Calculated properties

Crystal, Space group, System, Functional, Result, experiment
tin phosphide (SnP), I4mm, -, OFR2, density of states within about 0.2 eV of the Fermi level 0.249 states/eV per atom; mean Fermi velocity 13.43 10⁵ m/s, -
silver zinc indium selenide (AgZn2InSe4), I-42m, -1.5% biaxial strain in the (001) plane, HSE06, lowest optical phonon at the zone centre (negative if imaginary) 47.54 cm⁻¹, -
Na2PdO3, C2/m, -, PBEsol, calculated smallest direct gap 1.294 eV, -
tetragonal LaVO4, -, -, r2SCAN, density 4.621 g/cm³; mean distance to the nearest neighbour 1.838 Å; lattice constant a 7.467 Å; lattice constant c 6.543 Å; mean distance from the La site to its 8 nearest neighbours 2.513 Å, "a = 7.458, c = 6.542 Å (X-ray diffraction)"
SrAlGaB2O7, R3, -, PBEsol, volume 14.3 Å³/atom, -
CsKAg2O4, C2, -2% biaxial strain in the (001) plane, r2SCAN, volume 22.1 Å³/atom, -
LiBSiS4, I-4, -, PET-OMAD-S (machine-learned potential), formation energy -0.77 eV/atom, -
CaMg5P4, P-3m1, +1.6% biaxial strain in the (0001) plane, DD-r2SCANH, calculated band gap 2.17 eV, -